First-principles data

## LaNiO (R-3m, no. 166)
r2SCAN results
density: 6.72 g/cm³
energy above competing phases: 149 meV/atom
cohesive energy: 5.82 eV/atom

## Zn5(NH3)2(NO3)2(OH)8(110) surface (C2/m, no. 12)
r2SCAN+rVV10 results
surface energy: 0.44 J/m2

## Ti7MoN8(100) surface (Fm-3m, no. 225)
r2SCAN results
surface energy: 1.42 J/m2

## TiTaO4 (I4_1md, no. 109)
r2SCAN+U, Reuss's bound at 300 K results
Reuss bulk modulus at 300 K by r2SCAN+U: 220.2 GPa

## Au3Cr11O18 (P-1, no. 2)
r2SCAN+U results
density: 7.10 g/cm³
energy above competing phases: 106 meV/atom

## NaCoGeO4 (P2_1/m, no. 11), temperature: 300
Boltzmann equation in PET-MAD, on a structure that the potential relaxed and DFT didn't results
share of the lattice thermal conductivity that is tunnelling between modes at 300 K by the Boltzmann equation in a learned potential: 2.53 %
share of the heat-carrying phonons' scattering that is by four-phonon collisions at 300 K by the Boltzmann equation in a learned potential: 8.3 %
free path beyond which half of the heat is carried at 300 K by the Boltzmann equation in a learned potential: 32.4 nm
lattice thermal conductivity along a at 300 K by the Boltzmann equation in a learned potential: 19.16 W/(m K)
lattice thermal conductivity along b at 300 K by the Boltzmann equation in a learned potential: 20.98 W/(m K)
lattice thermal conductivity along c at 300 K by the Boltzmann equation in a learned potential: 4.53 W/(m K)

## Ca3(AsO4)2 (P2_1/c, no. 14)
r2SCAN results
volume: 14.1 Å³/atom

## SrAcGaTiO6 (P21/m), (111) surface
r2SCAN results
surface energy: 1.25 J/m2

## RbBa2GeO4F(301) surface (I4/mcm, no. 140)
r2SCAN results
surface energy: 0.71 J/m2

## MgAl2SiN4 (I-42m), temperature: 300
HSE06 results
lattice thermal conductivity along c at 300 K by the Boltzmann equation in HSE06: 116.33 W/(m K)

## marcasite LiO2 (Pnnm)
r2SCAN results
volume: 8.9 Å³/atom
expt.: volume = 9.61 Å³/atom (diffraction)

## 3C-SiC (F-43m, no. 216)
HSE06 results
formation energy: -0.28 eV/atom
expt.: formation enthalpy = -0.347 eV/atom (3C, 300 K)

## rock-salt NbC
r2SCAN results
formation energy: -0.64 eV/atom
expt.: formation enthalpy = -33.7 kcal/mol, or -0.731 eV/atom (B1, 298 K)

## MgHfO3 (R3c)
r2SCAN results
formation energy: -3.44 eV/atom

## Tc3GaAl2Si3 (Pmmn, no. 59), gap: HSE06, wavelength: 1550, thickness: 500
an independent-particle absorption spectrum with spin-orbit coupling (r2SCAN, with HSE06's shift) results
computed height of the onset of absorption above the band gap with spin-orbit coupling: 0.54 eV
refractive index at 1550 nm with spin-orbit coupling: 4.05
birefringence at 1550 nm with spin-orbit coupling: 0.292

## rock-salt GaP (Fm-3m)
r2SCAN results
volume: 16.8 Å³/atom
expt.: GaP (F-43m): volume = 20.24 Å³/atom (diffraction)

## Co2Al2Si(01-11) surface (P-3m1, no. 164), spin-restricted
r2SCAN results
work function: 4.58 eV

## Cs6MgTl6Ge6(10-11) surface (R-3, no. 148)
r2SCAN results
surface energy: 0.14 J/m2

## chalcopyrite BeGeP2, temperature: 450
Boltzmann equation in r2SCAN results
mean lattice thermal conductivity at 450 K by the Boltzmann equation in r2SCAN: 42.47 W/(m K)
lattice thermal conductivity in its worst direction at 450 K by the Boltzmann equation in r2SCAN: 41.78 W/(m K)
ratio of the best direction's lattice thermal conductivity to the worst's at 450 K by the Boltzmann equation in r2SCAN: 1.05
mean width of the phonons, as a share of their frequency, at 450 K by the Boltzmann equation in r2SCAN: 0.39 %
share of the lattice thermal conductivity that is tunnelling between modes at 450 K by the Boltzmann equation in r2SCAN: 0.54 %

## Cu2WSe4 (I-42m, no. 121), temperature: 300
r2SCAN+rVV10 results
lattice thermal conductivity in its best direction at 300 K by the Boltzmann equation in r2SCAN: 6.25 W/(m K)
mean lattice thermal conductivity with one isotope of each element at 300 K by the Boltzmann equation in r2SCAN: 4.71 W/(m K)
share of the heat-carrying phonons' scattering that is by four-phonon collisions at 300 K by the Boltzmann equation in r2SCAN: 12.1 %
free path beyond which half of the heat is carried at 300 K by the Boltzmann equation in r2SCAN: 49.2 nm
lattice thermal conductivity along a at 300 K by the Boltzmann equation in r2SCAN: 6.25 W/(m K)
lattice thermal conductivity along b at 300 K by the Boltzmann equation in r2SCAN: 6.25 W/(m K)

## Ga2GeO5 (P-1)
HSE06 results
lattice thermal conductivity in its best direction at 300 K by the Boltzmann equation in HSE06: 10.18 W/(m K)

## Sc3Sb2Te (Cmcm, no. 63), spin-orbit: if heavy
Ziman's formula (on r2SCAN's electron-phonon coupling, with PBEsol's spin-orbit correction) results
rise of the phonon-limited resistivity with temperature at 300 K in r2SCAN, with any correction for spin-orbit coupling: 0.373 % per K

## InAlTe2I2 (Pc)
r2SCAN+rVV10 results
formation energy: -0.58 eV/atom

## NaPd4Sn4 (I4/m), (310) surface
r2SCAN results
work function: 4.18 eV